DFT results

CsKRb2Ag4Te4 (#107) was studied in r2SCAN+D4, where its volume equals 32.6 Å³/atom.

Within r2SCAN+SOC, Nb2TaVC2 (#8) is found to have an energy of formation of -0.60 eV/atom.

Within hybrid DFT (HSE06), Cs2KRbSeS (#24) is found to have a highest zone-centre vibration of the computed cell of 153.3 cm⁻¹ and an energy of mixing from Cs2KRbS2 and Cs2KRbSe2 in the P-4m2 structure of 2.126 meV/atom.

LaAg4In (F-43m) was studied in hybrid DFT (HSE06) (remark: doubtful: the gap is so narrow that the bands may be inverted), where its mean electron mass equals 0.10 m_e.

CsIO3 (#160) was studied in DFT (LDA), where its calculated smallest direct gap equals 1.826 eV. Experiment gives CsIO3 (R3m) a band gap of 4.2 eV (powder).

Within r2SCAN0, Cd3SnS2Te2 (P3m1) (at 6 GPa) is found to have a calculated smallest direct gap of 1.942 eV.

CrMn2Ni (Fm-3m) (+3.6% biaxial strain in the (001) plane) was studied in optPBE-vdW (remark: doubtful), where its net moment equals 1.07 μB/atom.

Within hybrid DFT (HSE06), Sc3InGaN5 (#44) is found to have a lowest optical phonon at the zone centre (negative if imaginary) of -67.40 cm⁻¹.

ScAl2CNO (R-3m) (+3% uniaxial strain along [11-20]) was studied in DFT (r2SCAN), where its lattice constant a equals 3.237 Å, its lattice constant c equals 44.03 Å, its density equals 3.455 g/cm³, its mean distance to the nearest neighbour equals 1.962 Å, its shortest distance from O to its first shell of neighbours equals 1.848 Å and its longest distance from O to its first shell of neighbours equals 1.848 Å.

Within DFT (LDA), BaCuAlSi2 (#119) (+1.6% strain along [001], no Poisson relaxation) is found to have a density of states within about 0.2 eV of the Fermi level of 0.261 states/eV per atom, an energy relative to the unstrained cell of 2.304 meV/atom and a uniaxial stress, positive in tension of 2.073 GPa.

SrClI (#129) (in the SrBrI lattice) was studied in hybrid DFT (HSE06), where its calculated smallest direct gap equals 4.757 eV.

Y6C3Se2S (#12) was studied in SevenNet-l3i5 (machine-learned potential), where its shear modulus (Hill average) equals 60.53 GPa, its Young's modulus (Hill average) equals 150.8 GPa, its highest zone-centre vibration of the computed cell equals 410.6 cm⁻¹, its energy of mixing from Y2CS and Y2CSe in the R-3m structure equals 6.994 meV/atom, its Poisson's ratio (Hill average) equals 0.246 and its longitudinal speed of sound in a polycrystal equals 5.827 km/s.